DFT results

Within B1WC, Ga2AlN2P (Imm2, no. 44) (biaxially strained by +1% in the (100) plane) is found to have a calculated band gap Eg of 0.93 eV.
SrCO3 (C2/m, no. 12) was studied in HSE06, where its calculated band gap Eg equals 6.13 eV.
Within rSCAN, SiSn (I2_12_12_1, no. 24) is found to have a calculated band gap Eg of 0.44 eV.
CaZn5S4Te2 (P3m1, no. 156) was studied in HSE06, where its calculated band gap Eg equals 1.07 eV.
NaCuHgSnSe4 (I-4, no. 82) (biaxially strained by +2.4% in the (110) plane) was studied in SCAN0, where its calculated band gap Eg equals 1.31 eV.
Zn4TeS3 (P6_3mc, no. 186) was studied in r2SCAN, where its calculated band gap Eg equals 2.12 eV.
Within B3LYP, Cu2ZnGeTe2Se2 (P1, no. 1) is found to have a calculated band gap Eg of 1.14 eV.
Within HSE06, 27R-SiC (R3m, no. 160) (ε_[1-100] = -1.5%, uniaxial) is found to have a calculated band gap Eg of 2.72 eV. In experiments on unstrained SiC (6H, P63mc), the band gap is 3.02 eV (indirect).
Pd3Al (I4/mcm) was studied in HSE06, where its calculated band gap Eg equals 0.00 eV.
Li2NaInCl6 (R3) was studied in GW (G0W0@HSE06), where its calculated band gap Eg equals 6.83 eV.
SrSi2 (P6_3/mmc, no. 194) was studied in HISS, where its calculated band gap Eg equals 0.00 eV. In experiments on SrSi2 (P4332), the band gap is 0.04 eV (polycrystal, electrical transport).
TiNbIr6 (P4/mmm) was studied in HSE06, where its calculated band gap Eg equals 0.00 eV.
trigonal Se (P3121) (+3% biaxial strain in the (0001) plane) was studied in r2SCAN+D3(BJ), where its calculated band gap Eg equals 1.32 eV. Experiment gives unstrained Se (P3121) a band gap of 1.74 eV.
Within evGW0@r2SCAN, Ag2CdSnBr6 (R3, no. 146) (in the Na2CdSnBr6 lattice) is found to have a calculated band gap Eg of 3.62 eV.
Within HSE06, AcAgOSe (P4/nmm, no. 129) (biaxially strained by +1.5% in the (110) plane) is found to have a calculated band gap Eg of 1.92 eV.
K4SeTe (R-3m, no. 166) was studied in HSE06, where its calculated band gap Eg equals 2.78 eV.
SrPt5 (P6/mmm) (+2.4% biaxial strain in the (10-10) plane, other dimensions held) was studied in TASK, where its calculated band gap Eg equals 0.00 eV.
Within optB86b-vdW, PbGe2SeTe2 (P3m1, no. 156) is found to have a calculated band gap Eg of 0.60 eV.
Ti4ZnC2Sb (P-6m2) (on the lattice of Ti4AuC2Sb) was studied in vdW-DF-cx, where its calculated band gap Eg equals 0.00 eV.
Within HISS, LaCu2SnGe (I4mm, no. 107) is found to have a calculated band gap Eg of 0.00 eV.
YAgSe2 (Pmm2, no. 25) was studied in HSE06, where its calculated band gap Eg equals 0.47 eV.
Au6AgPd (Cmmm, no. 65) was studied in HSE12, where its calculated band gap Eg equals 0.00 eV.
Within PBEsol, zinc-blende SiGe (ε_[001] = +1.2%, uniaxial) is found to have a calculated band gap Eg of 0.40 eV. Experimentally, Si0.5Ge0.5 (alloy, amorphous) has an optical gap of 1.43 eV (film, hydrogenated a-Si,Ge:H, about 50 at.% Ge, magnetron sputtered, Tauc plot).
MgAgCu2 (P4/mmm, no. 123) (in the MgRhCu2 lattice) was studied in HISS, where its calculated band gap Eg equals 0.00 eV.
ZrHfMo (I4mm, no. 107) was studied in HSE06, where its calculated band gap Eg equals 0.00 eV.
Sc2InGaN4 (P2/m, no. 10) (biaxially strained by +0.8% in the (001) plane) was studied in rev-vdW-DF2, where its calculated band gap Eg equals 1.47 eV.
Within BLYP, Mo2ZrCN2 (P3m1, no. 156) (in the Hf2ZrCN2 lattice) is found to have a calculated band gap Eg of 0.00 eV.
Pb2Sn2HgS5 (Cm, no. 8) (biaxially strained by -0.75% in the (010) plane) was studied in RS-DDH+SOC, where its calculated band gap Eg equals 0.63 eV.
Mn5Pb (Cmmm, no. 65) was studied in WC, where its calculated band gap Eg equals 0.00 eV.
WAlB4 (P6/mmm, no. 191) was studied in rev-vdW-DF2, where its calculated band gap Eg equals 0.00 eV.
MgPb3O4 (P-43m, no. 215) was studied in AM05, where its calculated band gap Eg equals 0.39 eV.
SiN2 (Pa-3, no. 205) (biaxially strained by +1.2% in the (001) plane) was studied in r2SCAN+D3(BJ), where its calculated band gap Eg equals 5.62 eV.